First-principles data

La2Zn2O5 in Pnma was studied in HSE06, where its calculated least direct gap equals 3.40 eV.

MnSc3O6 in R-3 was studied in HSE06, where its calculated least direct gap equals 1.84 eV.

SSb2Te2 in R-3m, no. 166 was studied in HSE06, where its calculated least direct gap equals 0.46 eV and its calculated band gap with spin-orbit coupling equals 0.15 eV.

Cl7TeZr3 in P3m1, no. 156 was studied in HSE06, where its calculated least direct gap equals 1.83 eV and its calculated band gap with spin-orbit coupling equals 1.11 eV.

Within r2SCAN, La2MgO2Se2 in P4_2/nmc, no. 137 is found to have a calculated least direct gap of 3.06 eV.

Ag2CdGa2S8Zn3 in P1, no. 1 was studied in HSE06, where its calculated least direct gap equals 2.63 eV, its calculated band gap with spin-orbit coupling equals 2.62 eV, its density equals 4.44 g/cm³ and its energy above competing phases equals 7 meV/atom.

AlCu2GaTe4 in I-4, no. 82 was studied in HSE06, where its calculated least direct gap equals 1.71 eV. As measured, AlCu2GaTe4 (alloy, I-42d) has a band gap of 1.45 eV (nanostructure).

Nb2Se9 in P-1, no. 2 was studied in HSE06, where its calculated least direct gap equals 1.52 eV.

rocksalt MgSe was studied in HSE06, where its calculated least direct gap equals 3.59 eV and its calculated band gap with spin-orbit coupling equals 2.52 eV. Measurements on MgSe (zinc blende, F-43m) find a band gap of 4.05 eV (300 K). Measurements on MgSe (zincblende, F-43m) find a band gap of 4.0 eV.

Within PBE0, Ho2O7Ti2 pyrochlore (remark: 4f levels left out) is found to have a calculated least direct gap of 5.29 eV.

Within HSEsol, La2Ta2(TeO4)(PO4)4(SO4) in P1 is found to have a calculated least direct gap of 4.10 eV, a calculated band gap with spin-orbit coupling of 4.07 eV, a density of 4.02 g/cm³ and an energy above competing phases of 113 meV/atom.

Within HSE06, Ge3Lu8MnO20 in P1, no. 1 is found to have a calculated least direct gap of 2.95 eV.